DFT results

| Formula | Symmetry | System | Theory | Result | observed |
|---|---|---|---|---|---|
| monoclinic Bi1 Sb1 Se4 Tl2 | #12 | -2% biaxial strain in the (010) plane | PBEsol | a 14.64 Å; unit cell dimension b 4.258 Å; cell parameter along the c axis 7.125 Å; mass per unit volume 7.994 g cm⁻³; mean nearest-neighbour distance 2.930 Å; shortest Se–X distance (X in the first shell) 2.853 Å | - |
| MoSeO4 | P2/m | at 7.5 GPa | PBEsol | a 4.543 Å; unit cell dimension b 3.215 Å; cell parameter along the c axis 4.544 Å; mass per unit volume 5.978 g cm⁻³; mean nearest-neighbour distance 1.954 Å; shortest Se–X distance (X in the first shell) 1.995 Å | - |
| monoclinic Co1 Cu2 O3 | #11 | - | PBE+U | a 3.290 Å; unit cell dimension b 9.655 Å; cell parameter along the c axis 3.993 Å; ∠(a, c) of the conventional cell 90.30 degrees | - |
| trigonal Al1 Ga7 P8 | #156 | - | PBEsol | a 3.835 Å; cell parameter along the c axis 25.28 Å; mass per unit volume 3.935 g cm⁻³; mean nearest-neighbour distance 2.353 Å; shortest P–X distance (X in the first shell) 2.352 Å; maximum first-shell bond length around phosphorus 2.374 Å | - |
| trigonal As3 Bi1 Ca3 P2 Zn6 | #157 | +1.6% uniaxial strain along [11-20] | PBE | a 7.305 Å; cell parameter along the c axis 7.061 Å; mass per unit volume 5.082 g cm⁻³; mean nearest-neighbour distance 2.606 Å; shortest Zn–X distance (X in the first shell) 2.445 Å; maximum first-shell bond length around zinc 2.960 Å | - |
| tetragonal Hf4 N3 | #139 | -1% biaxial strain in the (001) plane | r2SCAN | a 4.470 Å; cell parameter along the c axis 9.152 Å; mass per unit volume 13.73 g cm⁻³; mean nearest-neighbour distance 2.217 Å; shortest Hf–X distance (X in the first shell) 2.193 Å; maximum first-shell bond length around hafnium 2.288 Å | - |
| Co3PdSi4 | R3 | +1.5% uniaxial strain along [0001] | PBE | a 6.360 Å; cell parameter along the c axis 8.076 Å; mass per unit volume 6.966 g cm⁻³; mean nearest-neighbour distance 2.348 Å; shortest Co–X distance (X in the first shell) 2.334 Å; maximum first-shell bond length around cobalt 2.857 Å | - |
| cubic Cd1 Hg1 Mn2 | #225 | -2.4% uniaxial strain along [111] | PBE | a 6.552 Å; mass per unit volume 9.991 g cm⁻³; mean nearest-neighbour distance 2.784 Å; shortest Mn–X distance (X in the first shell) 2.784 Å; maximum first-shell bond length around manganese 2.855 Å; strain averaged over the two transverse directions 0.404 % | - |
| monoclinic C4 Ta2 Ti1 V1 | #10 | +1% biaxial strain in the (001) plane | PBEsol | a 5.332 Å; unit cell dimension b 3.103 Å; cell parameter along the c axis 5.296 Å; mass per unit volume 10.25 g cm⁻³; mean nearest-neighbour distance 2.159 Å; shortest C–X distance (X in the first shell) 2.143 Å | - |
| rhombohedral Ni1 Pt1 | #166 | - | PBEsol | a 2.679 Å; cell parameter along the c axis 12.55 Å; mass per unit volume 16.20 g cm⁻³; mean nearest-neighbour distance 2.602 Å | - |
| orthorhombic Hf1 Nb1 O8 Zr2 | #25 | - | PBE | a 3.600 Å; unit cell dimension b 3.600 Å; cell parameter along the c axis 10.43 Å; mass per unit volume 7.149 g cm⁻³; mean nearest-neighbour distance 2.065 Å; shortest O–X distance (X in the first shell) 2.045 Å | - |
| orthorhombic Sc1 Ta1 V1 Zr1 | #25 | +2.25% biaxial strain in the (001) plane | PBEsol | a 3.435 Å; unit cell dimension b 4.571 Å; cell parameter along the c axis 4.812 Å; mass per unit volume 8.090 g cm⁻³; mean nearest-neighbour distance 2.869 Å; shortest V–X distance (X in the first shell) 2.858 Å | - |
| tetragonal Se5 Ta1 V1 | #107 | at 1 GPa | PBEsol | a 6.558 Å; cell parameter along the c axis 11.51 Å; mass per unit volume 4.207 g cm⁻³; mean nearest-neighbour distance 2.315 Å; shortest Ta–X distance (X in the first shell) 2.343 Å; maximum first-shell bond length around tantalum 2.442 Å | - |
| monoclinic Ag5 In3 O4 | #8 | at 5 GPa | PBEsol | a 6.193 Å; unit cell dimension b 6.327 Å; cell parameter along the c axis 10.64 Å; mass per unit volume 7.674 g cm⁻³; mean nearest-neighbour distance 2.066 Å; shortest Ag–X distance (X in the first shell) 2.005 Å | - |
| orthorhombic perovskite LaScO3 | - | - | PBEsol | a 5.764 Å; unit cell dimension b 8.039 Å; cell parameter along the c axis 5.639 Å; mass per unit volume 5.894 g cm⁻³; mean nearest-neighbour distance 2.144 Å | a = 5.794, b = 8.095, c = 5.678 Å (295 K, on the paper's own axes), density 5.786 g/cm³ (perovskite, from unit-cell volume) |
| Si2CGe | P-4m2 | +1% biaxial strain in the (001) plane | PBE | a 3.485 Å; cell parameter along the c axis 5.091 Å; mass per unit volume 3.781 g cm⁻³; mean nearest-neighbour distance 2.089 Å; shortest C–X distance (X in the first shell) 2.010 Å; maximum first-shell bond length around carbon 2.010 Å | - |
| rhombohedral Pb2 S1 Se1 | #166 | -1.5% biaxial strain in the (0001) plane | PBE | a 4.257 Å; cell parameter along the c axis 21.50 Å; mass per unit volume 7.760 g cm⁻³; mean nearest-neighbour distance 3.022 Å; shortest Se–X distance (X in the first shell) 3.081 Å; maximum first-shell bond length around selenium 3.081 Å | - |
| tetragonal Ge2 Ni3 Pt1 Si2 | #99 | -3% biaxial strain in the (001) plane | PBE | a 3.210 Å; cell parameter along the c axis 10.04 Å; mass per unit volume 9.190 g cm⁻³; mean nearest-neighbour distance 2.384 Å; maximum first-shell bond length around platinum 2.842 Å; lattice strain Δd/d0 of the (001) planes 2.576 % | - |
| orthorhombic Fe2 Mn1 Pt1 | #25 | -3% uniaxial strain along [010] | PBE | a 3.240 Å; unit cell dimension b 4.040 Å; cell parameter along the c axis 8.168 Å; mass per unit volume 11.24 g cm⁻³; mean nearest-neighbour distance 2.574 Å; shortest Fe–X distance (X in the first shell) 2.540 Å | - |
| wurtzite AlSb | #186 | +1.2% biaxial strain in the (11-20) plane | PBE | a 4.426 Å; cell parameter along the c axis 7.320 Å; mass per unit volume 4.016 g cm⁻³; mean nearest-neighbour distance 2.704 Å; shortest Al–X distance (X in the first shell) 2.704 Å; maximum first-shell bond length around aluminum 2.730 Å | unstrained AlSb (F-43m): density 4.28 g/cm³ |
| orthorhombic Cu1 F4 In1 | #65 | - | PBEsol | a 6.805 Å; unit cell dimension b 7.239 Å; cell parameter along the c axis 3.340 Å; mass per unit volume 5.134 g cm⁻³; mean nearest-neighbour distance 2.117 Å | - |
| monoclinic Ni2 Pr1 Tb1 Zn1 | #12 | - | PBE | a 7.812 Å; unit cell dimension b 7.576 Å; cell parameter along the c axis 7.112 Å; ∠(a, c) of the conventional cell 106.1 degrees | - |
| trigonal Ga2 N1 P1 | #156 | - | PBE | a 3.555 Å; cell parameter along the c axis 5.900 Å; mass per unit volume 4.744 g cm⁻³; mean nearest-neighbour distance 2.090 Å; shortest N–X distance (X in the first shell) 1.978 Å; maximum first-shell bond length around nitrogen 2.126 Å | - |
| tetragonal Al7 Cu2 Ru5 | #123 | - | r2SCAN | a 3.021 Å; cell parameter along the c axis 20.21 Å; mass per unit volume 7.392 g cm⁻³; mean nearest-neighbour distance 2.556 Å; shortest Ru–X distance (X in the first shell) 2.508 Å; maximum first-shell bond length around ruthenium 3.021 Å | - |
| Hf2Zr2N3 | R3m | - | PBE | a 3.217 Å; cell parameter along the c axis 31.91 Å; mass per unit volume 10.13 g cm⁻³; mean nearest-neighbour distance 2.265 Å; shortest N–X distance (X in the first shell) 2.229 Å; maximum first-shell bond length around nitrogen 2.312 Å | - |
| orthorhombic Ge1 Hf1 O6 Ta1 | #44 | at 10 GPa | r2SCAN | a 3.480 Å; unit cell dimension b 4.920 Å; cell parameter along the c axis 10.33 Å; mass per unit volume 9.913 g cm⁻³; mean nearest-neighbour distance 2.080 Å; shortest O–X distance (X in the first shell) 2.037 Å | - |
| 10H-ZnS | - | - | PBEsol | a 3.786 Å; cell parameter along the c axis 30.93 Å; mass per unit volume 4.214 g cm⁻³; mean nearest-neighbour distance 2.318 Å; shortest S–X distance (X in the first shell) 2.318 Å; maximum first-shell bond length around sulfur 2.323 Å | a = 3.824, c = 31.2 Å (wurtzite 10H); ZnS (phase not stated): density 4.05 g/cm³ |
| orthorhombic C1 N3 Nb3 V1 | #25 | -2% uniaxial strain along [010] | PBE | a 3.099 Å; unit cell dimension b 4.287 Å; cell parameter along the c axis 6.240 Å; mass per unit volume 7.685 g cm⁻³; mean nearest-neighbour distance 2.117 Å; shortest Nb–X distance (X in the first shell) 2.143 Å | - |
| trigonal Ga1 N3 Sc1 Y1 | #156 | -1.2% biaxial strain in the (0001) plane | PBEsol | a 3.194 Å; cell parameter along the c axis 7.739 Å; mass per unit volume 5.966 g cm⁻³; mean nearest-neighbour distance 2.224 Å; shortest Y–X distance (X in the first shell) 2.333 Å; maximum first-shell bond length around yttrium 2.338 Å | - |
| monoclinic Ni1 Pd1 Ru6 Si4 | #6 | - | PBE | a 5.291 Å; unit cell dimension b 4.010 Å; cell parameter along the c axis 7.445 Å; mass per unit volume 9.291 g cm⁻³; mean nearest-neighbour distance 2.440 Å; ∠(a, c) of the conventional cell 90.28 degrees | - |
| β-quartz GeO2 | P6222 | - | PBEsol | a 5.409 Å; cell parameter along the c axis 5.941 Å; mass per unit volume 3.463 g cm⁻³; d_min(Ge–any atom) 1.754 Å | GeO2 (phase not stated): density 4.25 g/cm³ |
| ScFe4P2 | P42/mnm | - | PBE | a 6.867 Å; cell parameter along the c axis 3.590 Å | a = 6.962 Å (X-ray diffraction) |